{"compound": "InCdBa2", "space_group": "Fm-3m", "method": "r²SCAN", "volume per atom [Å³/atom]": 38.3}
{"compound": "Au2SrO2", "space_group": "I4_1/amd", "method": "r²SCAN", "volume per atom [Å³/atom]": 17.5}
{"compound": "Cu4Sn2I", "space_group": "R-3m", "method": "r2SCAN+rVV10", "volume per atom [Å³/atom]": 19.7}
{"compound": "orthorhombic tungsten phosphide", "method": "r²SCAN", "volume per atom [Å³/atom]": 14.5, "experiment": "volume 14.39 Å³/atom (diffraction)"}
{"compound": "niobium digermanide", "space_group": "Pnma", "method": "LDA", "volume per atom [Å³/atom]": 16.3}
{"compound": "La4Ga2O9", "space_group": "P21/c", "method": "r²SCAN", "volume per atom [Å³/atom]": 16.3, "experiment": "volume 16.34 Å³/atom (diffraction)"}
{"compound": "Bi2Si3O9", "space_group": "P63/m", "method": "HSE06", "volume per atom [Å³/atom]": 14.1}
{"compound": "ScZn2KSe4", "space_group": "P-3m1", "method": "HSE06", "volume per atom [Å³/atom]": 24.9}
{"compound": "Sc3BaS4", "space_group": "I4/mmm", "system": "spin-unpolarized", "method": "r²SCAN", "volume per atom [Å³/atom]": 21.5}
{"compound": "TiWN2", "space_group": "Pnma", "method": "r²SCAN", "volume per atom [Å³/atom]": 9.7}
{"compound": "Li3YPt2In2", "space_group": "P-4m2", "method": "PBEsol", "volume per atom [Å³/atom]": 17.5}
{"compound": "α-zinc pyrovanadate", "method": "r²SCAN", "volume per atom [Å³/atom]": 13.2, "experiment": "Zn2V2O7 (C2/m): volume 12.71 Å³/atom (diffraction)"}
{"compound": "Cd3Pd2Rh3Mn4", "space_group": "P4/mmm", "method": "r²SCAN", "volume per atom [Å³/atom]": 15.8}
{"compound": "Mn2Os3Si", "space_group": "Immm", "method": "r²SCAN", "volume per atom [Å³/atom]": 13.1}
{"compound": "Ti9Nb9Zn17Ga37", "space_group": "Immm", "method": "r²SCAN", "volume per atom [Å³/atom]": 15.1}
{"compound": "Cs2TcO3F3", "space_group": "Cmc21", "method": "r2SCAN+rVV10", "volume per atom [Å³/atom]": 18.0}
{"compound": "SnTa3C2", "space_group": "P6_3/mmc", "method": "r²SCAN", "volume per atom [Å³/atom]": 14.0}
{"compound": "Ir2CoTc4W", "space_group": "Amm2", "method": "r²SCAN", "volume per atom [Å³/atom]": 14.0}
{"compound": "K5C2N4Br", "space_group": "I4/mmm", "method": "r2SCAN+rVV10", "volume per atom [Å³/atom]": 19.6}
{"compound": "Ni13Ca4", "space_group": "R-3m", "method": "r²SCAN", "volume per atom [Å³/atom]": 14.9}
{"compound": "HgCu3Se4", "space_group": "P-43m", "method": "r²SCAN", "volume per atom [Å³/atom]": 22.1}
{"compound": "Lu2SeS2", "space_group": "R-3m", "method": "rev-vdW-DF2", "volume per atom [Å³/atom]": 24.9}
{"compound": "Sn2Zn7Na2As8", "space_group": "Pm", "method": "r2SCAN+rVV10", "volume per atom [Å³/atom]": 22.2}
{"compound": "W2Mg3N6", "space_group": "C2/m", "method": "r²SCAN", "volume per atom [Å³/atom]": 10.8}
{"compound": "As15Te2S16Br15", "space_group": "P1", "method": "HSE06+D3", "volume per atom [Å³/atom]": 24.9}
{"compound": "Ge24PN31", "space_group": "R3m", "method": "r2SCANh", "volume per atom [Å³/atom]": 10.0}
{"compound": "Rb2PtS", "space_group": "Cmcm", "method": "HSE06", "volume per atom [Å³/atom]": 30.3}
{"compound": "RhMoO4", "space_group": "Cmmm", "method": "r2SCAN+U", "volume per atom [Å³/atom]": 10.9}
{"compound": "pseudocubic Si3P4", "space_group": "P-43m", "method": "r²SCAN", "volume per atom [Å³/atom]": 18.7}
{"compound": "Ta2MnF12", "space_group": "R-3", "method": "optB86b-vdW", "volume per atom [Å³/atom]": 14.2}
{"compound": "Ca4Li4Si2S5", "space_group": "P-3m1", "method": "r²SCAN", "volume per atom [Å³/atom]": 19.9}
{"compound": "ordered CaHf0.5Zr0.5O3", "space_group": "P2_1/c", "method": "HSE06", "volume per atom [Å³/atom]": 12.8}